r2SCAN meta-GGA gives high-temperature hexagonal BaAl$_{2}$O$_{4}$ a ΔE$_{f}$ of -3.32 eV atom⁻¹. Measurements on BaAl2O4 (P63) find a formation enthalpy of -557.88 kcal/mol, or -3.456 eV/atom (298 K).
r2SCAN meta-GGA gives gamma-eucryptite (LiAlSiO$_{4}$) (space group #7) a mean atomic volume of 11.5 Å3/atom. In experiments on it, the volume is 11.67 Å³/atom (diffraction).
PBEsol+DMFT at 600 K with a fixed double counting, paramagnetic gives orthorhombic LiCa$_{6}$Ni$_{2}$ (space group #71) a paramagnetic DMFT band gap of 0.0 eV, a DMFT mass enhancement of 1.06, a DMFT Sommerfeld coefficient C$_{el}$/T per formula unit of 15.9 mJ/(mol K²), a highest DMFT-calculated instantaneous local moment along the quantization axis of 0.86 Bohr magnetons and a largest long-time local moment (z component, paramagnetic DMFT) of 0.06 Bohr magnetons.
a photovoltaic cell's simulation (drift-diffusion, with HSE06's gap and AMSET on r²SCAN's bands) gives rhombohedral YZnPO (space group #166) a solar-to-electric conversion efficiency of 7 %, a fill factor under solar illumination of 70 %, an I$_{sc}$ per watt of incident sunlight of 89 mA/W and a V$_{oc}$ under sunlight of 1.13 V.